intermetallic Pd2CuGa (Cmcm) was studied in r2SCAN meta-GGA, where its magnetic moment per atom equals 0.00 μ_B/atom.
Mg2InSbO6 (R3) was studied in r²SCAN, averaged at 300 K, where its average effective mass of holes equals 4.04 m₀.
Within r²SCAN+rVV10, TiGeTe6 (C2/m) is found to have an enthalpy of formation of -0.32 eV atom⁻¹.
a (111)-oriented rock-salt lead polonide surface was studied in r²SCAN+rVV10, where its E_surf equals 0.44 J/m2.
Within r²SCAN+rVV10, ScNaI2Cl6 (C2/m) is found to have a ρ_calc of 3.00 g/cm^3, a formation energy ΔEcp relative to the most competing phases of 81 meV atom⁻¹ and a crystal binding energy relative to isolated atoms of 3.07 eV atom⁻¹.
Within GGA-PBEsol, intermetallic La2ThAl (Cmcm) is found to have an e-ph-limited resistivity at room temperature, minimised over current direction of 140.50 μΩ cm, a resistivity anisotropy ρ_max/ρ_min of 1.44, a ρph(77 K) from Ziman's resistivity formula of 39.85 μΩ cm, a phonon-limited TCR at room temperature of 0.34 % per K, a Drude transport lifetime τtr at room temperature of 3.0 fs and an unscreened plasma energy ħω_p calculated with the PBEsol functional of 3.09 eV.
Within r²SCAN+rVV10, the radium strontium chloride Ra2SrCl6 (P-6) (remark: without LO-TO splitting) is found to have a maximum zone-center phonon frequency (no LO-TO splitting) of 225 cm⁻¹.
Within r²SCAN+rVV10, NaKSb2S4 (P2/c) is found to have a volume of 26.1 Å³/atom.
Within HSE06 hybrid DFT, CsTaO5H4 (Imm2) is found to have a calculated VBM–CBM gap of 5.59 eV.
Within a learned potential, harmonic, on a structure that the potential relaxed and DFT didn't, Pb2GeS3 (P-1) is found to have a MLIP-predicted lowest ω_opt(Γ) (< 0 if imaginary) of -62 cm⁻¹, a highest Γ-point phonon frequency without LO-TO splitting (machine-learning potential) of 256 cm⁻¹, a phonon ω_min over cell-doubling q (ML potential, < 0 if imaginary) of -48 cm⁻¹, a largest imaginary phonon frequency from a machine-learning potential (given as negative, 0 if none) of -62 cm⁻¹ and a phonon ω_max (MLIP) of 265 cm⁻¹.
lanthanum tantalum oxynitride (C2) was studied in r2SCAN meta-GGA, where its ρ_calc equals 9.10 g/cm^3 and its crystal binding energy relative to isolated atoms equals 7.09 eV atom⁻¹.
Within r2SCAN meta-GGA, Cs2PdBr4 (P4/mmm) is found to have an electronic part of the relative permittivity at the r²SCAN level of 2.87.
Within r2SCAN meta-GGA, Sr(HF)2(HF2)F (Pcca) is found to have a magnetic moment per atom of 0.00 μ_B/atom.
the indium aluminum nitride InAlN2 (Pna21) was studied in r²SCAN, of the electrons alone, at long wavelengths, where its index of refraction equals 2.345 and its Δn equals 0.068.
Within GGA-PBEsol, MgPoF6 (R-3) is found to have a ρ_calc of 4.52 g/cm^3.
LiGe(CN2)N (P3m1) was studied in r2SCAN meta-GGA, where its volume equals 10.9 Å³/atom.
barium lutetium tantalate (Fm-3m) was studied in r²SCAN, of the electrons alone, at long wavelengths, where its index of refraction equals 2.085 and its Δn equals 0.000.
thorium dicarbide (C2) was studied in r²SCAN+rVV10, where its magnetic moment per atom equals 0.00 μ_B/atom.
Within r2SCAN meta-GGA, K3NaF4 (Pm-3m) is found to have an enthalpy of formation of -2.88 eV atom⁻¹.
Within PBEsol, with HSE06's band energies, LiSmSe2 (R-3m) (carriers: both) is found to have an abs(S) at nh = 10¹⁸ cm⁻³ (same model) of 470 μV/K, an acoustic-phonon share of the inverse hole mobility 1/μh (nearest 5%) of 5 %, a hole DOS effective mass from the HSE06 band structure of 1.23 m₀ and an ambipolar mobility of 38 cm²/Vs.
Heusler AlCuAu2 was studied in r2SCAN meta-GGA, where its rms Fermi velocity equals 13.83 10⁵ m/s.
Within at 0 K, PBE, Ga2Ba2H9F (R3) is found to have a maximum clamped Pockels coefficient r^S of 9.73 pm/V, a largest n³r at constant strain of 71.9 pm/V and a maximum clamped EO figure of merit n³r/εr (εr in the field direction) of 3.35 pm/V.
the magnesium cadmium platinum oxide MgCdPtO4 (Imma) was studied in r2SCAN meta-GGA, where its ρ_calc equals 7.72 g/cm^3, its formation energy ΔEcp relative to the most competing phases equals 0 meV atom⁻¹ and its crystal binding energy relative to isolated atoms equals 4.37 eV atom⁻¹.
the chromium niobium nitride CrNbN (P4/nmm) was studied in r²SCAN+rVV10, where its enthalpy of formation equals -0.88 eV atom⁻¹.
the lead indium telluride Pb2InTe3 (P-3m1) was studied in GGA-PBEsol, where its ω_log equals 6.8 meV, its London penetration depth λL in the clean limit equals 78 nm, its ξ_clean equals 82 nm, its relative spread of the superconducting gap Δk across the Fermi surface equals 11 % and its λ⟨ω²⟩ equals 61 meV².
BiTlSCl2 (Pnma) was studied in r2SCAN meta-GGA, where its electronic part of the relative permittivity at the r²SCAN level equals 5.66.
Ba3SbI3 (Pmmm) was studied in r²SCAN+rVV10, where its ρ_calc equals 4.46 g/cm^3, its formation energy ΔEcp relative to the most competing phases equals 23 meV atom⁻¹ and its crystal binding energy relative to isolated atoms equals 3.81 eV atom⁻¹.
Within time-dependent LDA, the europium tungsten boride EuWB4 (Cmmm) is found to have a main peak position of the TDDFT energy-loss function of 21.4 eV.
Within HSE06 hybrid DFT, SiHBr (Pmmn) is found to have a calculated VBM–CBM gap of 3.33 eV.
Within r2SCAN meta-GGA, the zirconium thallium lead carbide Zr2Tl2Pb5C (P-3m1) is found to have a ρ_calc of 10.70 g/cm^3, a formation energy ΔEcp relative to the most competing phases of 90 meV atom⁻¹, a crystal binding energy relative to isolated atoms of 3.96 eV atom⁻¹ and a Fermi-level density of states of 0.44 per eV per atom.
Within an optimally tuned hybrid (PBE-based, with a spin-orbit correction), Cs2Pb2O3 (I213) is found to have a calculated Eg,dir − Eg,fund (OT hybrid functional) of 0.00 eV.
lithium metatantalate (Pnna) was studied in r2SCAN meta-GGA, where its volume equals 11.1 Å³/atom. Experiment gives LiTaO3 (R3c) a volume of 10.57 Å³/atom (293 K, diffraction).